Computed values

crystal	symmetry	system	functional	remark	result	measured
cadmium bromide	-	atomically thin sheet	PBE0@PBE	-	theoretical band gap 5.28 eV	-
TiRuV4W2O20	Pm	+1.2% uniaxial strain along [001]	PET-OMAD-S (machine-learned potential)	-	energy relative to the unstrained cell 0.649 meV/atom; uniaxial stress, positive in tension 1.187 GPa	-
strontium cerate	P3m1, #156	-	DFT (PBE)	-	static permittivity 28.1	-
WMoSSe$_3$	P3m1, #156	uniaxially strained by +1.6% along [11$\bar{2}$0], zero transverse strain	MACE-MPA-0+D3(BJ) (machine-learned potential)	-	energy relative to the unstrained cell 3.190 meV/atom; uniaxial stress, positive in tension 3.141 GPa	-
ordered Ga$_{0.5}$Al$_{0.5}$P	R3m, #160	in the unit cell of GaAlAs$_2$	DFT (r2SCAN)	-	mean electron mass 0.13 m_e	-
lithium scandium tetrafluoride	R$\bar{3}$m, #166	[0001]–[1$\bar{1}$00] shear strain: +4.5%	GW (G₀W₀@PBE)	-	theoretical smallest direct gap 10.24 eV	-
ordered Cd$_{0.5}$Zn$_{0.5}$O	Pmmm, #47	-	rev-vdW-DF2	-	volume 12.4 Å³/atom	-
Ti$_3$NiSi$_8$	Pm$\bar{3}$m, #221	-	PET-OMat-S (machine-learned potential)	without LO-TO splitting	top optical phonon 395 cm-1	-
Pt$_3$Fe	Pm$\bar{3}$m, #221	in the unit cell of Ni$_3$Fe	DFT (PBE)	-	mean distance to the nearest neighbour 2.506 Å; mean distance from the Pt site to its 12 nearest neighbours 2.506 Å	-
HfSnSiGeO$_8$	I$\bar{4}$m2, #119	-	MACE-MPA-0 (machine-learned potential)	-	lowest optical phonon at the zone centre (negative if imaginary) 102.2 cm⁻¹	-
TaW3Mo2N6	P3m1	+1.6% biaxial strain in the (0001) plane, other dimensions held	PET-OMat-S (machine-learned potential)	-	energy relative to the unstrained cell 12.35 meV/atom; mean in-plane stress, positive in tension 11.35 GPa	-
monoclinic arsenic telluride	-	-	r²SCAN+D3(BJ)	without LO-TO splitting	top optical phonon 204 cm-1	highest zone-centre phonon 200 cm⁻¹ (alpha, monoclinic, powder, 300 K, Raman spectroscopy)
In2AlGaO6	R3	-	PET-OMAD-S+D3(BJ) (machine-learned potential)	-	volume 10.7 Å³/atom	-
CdHgI4	P-4m2	-	DFT-LDA	-	mean electron mass 0.19 m_e	-
scandium oxide	C2/m, #12	in the unit cell of Ga$_2$O$_3$	DFT (PBE)	-	theoretical band gap 3.07 eV	unstrained Sc2O3 (cubic, Ia-3): band gap 6.0 eV
In$_3$GaSe$_2$S$_2$	P3m1, #156	(0001) biaxial strain, ε = +1.5%	rev-vdW-DF2	doubtful: the gap is so narrow that the bands may be crossed or inverted	theoretical band gap 0.10 eV	-